Calculated properties

Ca2SnS4 in Ama2, point defect Sn_Ca^{×} (8-fold site), supercell of 28 atoms; DFT (PBEsol); calculated widest gap near the Fermi level 2.003 eV; calculated gap between filled and empty levels 2.003 eV [lab value: undoped Ca2SnS4 (orthorhombic): band gap = 2.32 eV]
CaLaBi6 in P4/mmm; DFT (PBEsol) (remark: doubtful); density of states within about 0.4 eV of the Fermi level 0.592 states/eV per atom
Sn2PtSe6 in P-31m, sheet, 1L; HSE06+BSE; binding energy of the lowest direct exciton 0.625 eV; energy of the lowest bright exciton 1.764 eV
Hf2MoZn2 in Cmmm; DFT (r2SCAN); formation energy -0.13 eV per atom
ZrWCoSi2 in I-4m2, Mo substituting for W, 1 in 5; rev-vdW-DF2 (remark: doubtful: it includes the strain energy of another functional's geometry); substitution energy -0.44 eV
Ta5Ru in P4/mmm, point defect Ag_Ru, 1 out of 4; DFT (r2SCAN); lattice constant a 3.251 Å; lattice constant c 9.854 Å; mean distance from the doped site to its 8 nearest neighbours 2.828 Å; change in volume per atom 1.089 %
KRb3CdP2 in R3m; DFT (PBEsol); bulk modulus 16 GPa
KAuTe in P63/mmc; DFT (r2SCAN); lattice constant a 4.714 Å; lattice constant c 9.789 Å [lab value: a = 4.646, c = 9.744 Å (diffraction)]
Cr4Fe8Al3Ga in P-43m; MACE-MPA-0 (machine-learned potential); formation energy -0.04 eV per atom
Pd3Ni7 in C2/m; MEAM (force field); shear modulus (Hill average) 73.58 GPa; Young's modulus (Hill average) 195.2 GPa; Poisson's ratio (Hill average) 0.326; longitudinal speed of sound in a polycrystal 5.383 km/s; transverse speed of sound in a polycrystal 2.733 km/s; elastic Debye temperature 395.0 K
Ti6N2O in P-31m, (10-10)-oriented surface, 17.8 Å thick film; DFT (PBEsol); work function 3.21 eV
LiCu2AgCl4 in I-4; hybrid DFT (HSE06); formation energy -0.95 eV per atom